Task: estimate the DFT-HSE06 result for a ruthenium-for-zirconium substitution (Ru_{Zr}) in orthorhombic ZrCaO3 (space group Pnma) (sublattice concentration 1/8).
Answer: lattice constant a 5.735 Å, b-axis lattice constant 7.948 Å, lattice parameter c 5.556 Å, ⟨dNN⟩ (dopant site, 6-fold coordination) 2.011 Å and volume change per atom -1.432 %

Task: estimate the DFT-PBEsol result for orthorhombic VSmO3.
Answer: lattice constant a 5.376 Å, b-axis lattice constant 7.608 Å, lattice parameter c 5.371 Å, volumetric mass density 7.539 g/cm³, average distance from each atom to its closest neighbor 2.026 Å and shortest nearest-neighbor distance 1.921 Å
When it is measured, a = 3.89 Å (perovskite, on the paper's own axes) and the density is 7.03 g/cm³ (perovskite, from unit-cell volume).

Q: What does DFT-r2SCAN give for Re substituting for Mn in B2 MnPd (space group Pm-3m) (1 in 16)?
A: The lattice constant a is 3.109 Å, the ⟨dNN⟩ (dopant site, 8-fold coordination) is 2.730 Å and the volume change per atom is 0.096 %.

Q: What does DFT-HSE06 give for an arsenic-for-sulfur substitution (As_{S}) (site 1 of 2) in SrGa2S4 (strontium gallium sulfide) (space group Cccm) (sublattice concentration 1/32)?
A: The lattice constant a is 6.051 Å, the b-axis lattice constant is 10.52 Å, the lattice parameter c is 10.61 Å, the ⟨dNN⟩ (dopant site, 2-fold coordination) is 2.433 Å and the volume change per atom is 0.484 %.

Task: estimate the DFT-r2SCAN result for a nitrogen-for-boron substitution (N_{B}) in W2B (tungsten boride) (space group I4/mcm) (sublattice concentration 1/8).
Answer: lattice constant a 5.513 Å, lattice parameter c 4.818 Å, ⟨dNN⟩ (dopant site, 10-fold coordination) 2.399 Å and volume change per atom -0.506 %

Q: What does DFT-r2SCAN give for an indium-for-vanadium substitution (In_{V}) in alpha-VSr2O4 (space group I4/mmm) (sublattice concentration 1/5)?
A: The lattice constant a is 3.865 Å, the lattice parameter c is 12.65 Å, the ⟨dNN⟩ (dopant site, 6-fold coordination) is 2.103 Å and the volume change per atom is 3.317 %.

Task: estimate the DFT-r2SCAN result for a copper-for-mercury substitution (Cu_{Hg}) (site 2 of 3) in Zn3Hg3Se2Te4 (space group Pmm2) (sublattice concentration 1/6).
Answer: lattice constant a 4.272 Å, b-axis lattice constant 4.329 Å, lattice parameter c 18.68 Å, ⟨dNN⟩ (dopant site, 4-fold coordination) 2.498 Å and volume change per atom -3.201 %

Q: What does DFT-r2SCAN give for Bi substituting for Mn in CaMnC2O6 (space group R-3) (1 in 4)?
A: The lattice constant a is 4.904 Å, the lattice parameter c is 16.99 Å, the ⟨dNN⟩ (dopant site, 6-fold coordination) is 2.480 Å and the volume change per atom is 5.081 %.

Task: estimate the DFT-r2SCAN result for Zr6AuGa intermetallic (space group Pm-3).
Answer: lattice constant a 5.496 Å

Task: estimate the DFT-PBEsol result for a cobalt-for-nickel substitution (Co_{Ni}) (site 1 of 2) in Ni2CuAl intermetallic (space group I-4m2) (sublattice concentration 1/16).
Answer: lattice constant a 3.563 Å, lattice parameter c 7.087 Å, ⟨dNN⟩ (dopant site, 12-fold coordination) 2.510 Å and volume change per atom -0.067 %

Q: What does DFT-PBEsol give for a hafnium-for-strontium substitution (Hf_{Sr}) (16-fold site) in Sr3Ag11 intermetallic (space group C2/m) (sublattice concentration 1/6)?
A: The lattice constant a is 14.48 Å, the b-axis lattice constant is 9.617 Å, the lattice parameter c is 4.517 Å, the ⟨dNN⟩ (dopant site, 16-fold coordination) is 3.272 Å and the volume change per atom is -2.620 %.

Task: estimate the DFT-r2SCAN result for a manganese-for-magnesium substitution (Mn_{Mg}) (next to 12 Mg) in Mg7Sb (magnesium antimonide) (space group Fm-3m) (sublattice concentration 1/28).
Answer: lattice constant a 8.927 Å, ⟨dNN⟩ (dopant site, 12-fold coordination) 3.096 Å and volume change per atom -1.179 %

Q: What does DFT-r2SCAN give for Si substituting for Al in MnCu2Al Heusler alloy (space group Fm-3m) (12.5% Si)?
A: The lattice constant a is 5.896 Å, the ⟨dNN⟩ (dopant site, 8-fold coordination) is 2.505 Å and the volume change per atom is -0.481 %.

Q: What does DFT-r2SCAN give for a chromium-for-copper substitution (Cr_{Cu}) in anti-ReO3 Cu3N (8.33% Cr doping)?
A: The lattice constant a is 3.813 Å, the ⟨dNN⟩ (dopant site, 2-fold coordination) is 2.016 Å and the volume change per atom is 2.014 %.

Q: What does DFT-HSE06 give for a cadmium-for-zinc substitution (Cd_{Zn}) in ilmenite-type TiZnO3 (25% Cd doping)?
A: The lattice constant a is 5.113 Å, the lattice parameter c is 14.14 Å, the ⟨dNN⟩ (dopant site, 6-fold coordination) is 2.285 Å and the volume change per atom is 3.474 %.

Task: estimate the DFT-r2SCAN result for Zn substituting for Tl in MgTlF3 (space group Pm-3m) (1 in 8).
Answer: lattice constant a 4.071 Å, ⟨dNN⟩ (dopant site, 12-fold coordination) 2.823 Å and volume change per atom -0.698 %

Q: What does DFT-r2SCAN give for Pt9CuSn2 intermetallic (space group P4/mmm)?
A: The lattice constant a is 3.971 Å and the lattice parameter c is 11.93 Å.

Task: estimate the DFT-r2SCAN result for Rb2NiF5 (space group P4/mmm).
Answer: lattice constant a 5.977 Å and lattice parameter c 4.033 Å

Task: estimate the DFT-HSE06 result for Zn2HgSSe2 (space group Cm).
Answer: lattice constant a 13.51 Å, b-axis lattice constant 4.051 Å and lattice parameter c 5.781 Å

Q: What does DFT-PBEsol give for a molybdenum-for-chromium substitution (Mo_{Cr}) in CrPd9Ag2 intermetallic (space group P4/mmm) (sublattice concentration 1/4) (remark: not the ground state)?
A: The lattice constant a is 3.899 Å, the lattice parameter c is 11.65 Å, the ⟨dNN⟩ (dopant site, 12-fold coordination) is 2.703 Å and the volume change per atom is 0.340 %.

Q: What does DFT-HSE06 give for Sr3Li4Ge2N6 (space group C2/m)?
A: The lattice constant a is 6.120 Å, the b-axis lattice constant is 10.00 Å and the lattice parameter c is 6.293 Å.
Experimentally, it has a = 6.14, b = 10.021, c = 6.313 Å (single crystal, on the paper's own axes).

Q: What does DFT-PBEsol give for Sb substituting for Sn (site 3 of 3) in PdSn4 (space group C2/m) (1 in 24)?
A: The lattice constant a is 9.201 Å, the b-axis lattice constant is 9.133 Å, the lattice parameter c is 5.609 Å, the ⟨dNN⟩ (dopant site, 2-fold coordination) is 2.764 Å and the volume change per atom is 0.139 %.

Task: estimate the DFT-PBEsol result for Zr2Co3Si4 (zirconium cobalt silicide) (space group P21/c).
Answer: lattice constant a 7.270 Å, b-axis lattice constant 6.750 Å and lattice parameter c 5.157 Å

Q: What does DFT-r2SCAN give for a titanium-for-calcium substitution (Ti_{Ca}) in CaCu4In intermetallic (space group F-43m) (sublattice concentration 1/4)?
A: The lattice constant a is 7.112 Å, the ⟨dNN⟩ (dopant site, 16-fold coordination) is 2.914 Å and the volume change per atom is -3.079 %.